{"compound": "α-lithium metaaluminate", "system": "at 3 GPa", "method": "PET-OMat-S (machine-learned potential)", "mean atomic volume [Å³/atom]": 8.1, "measured": "LiAlO2 (P41212) at ambient pressure: volume 10.43 Å³/atom (345 K, diffraction)"}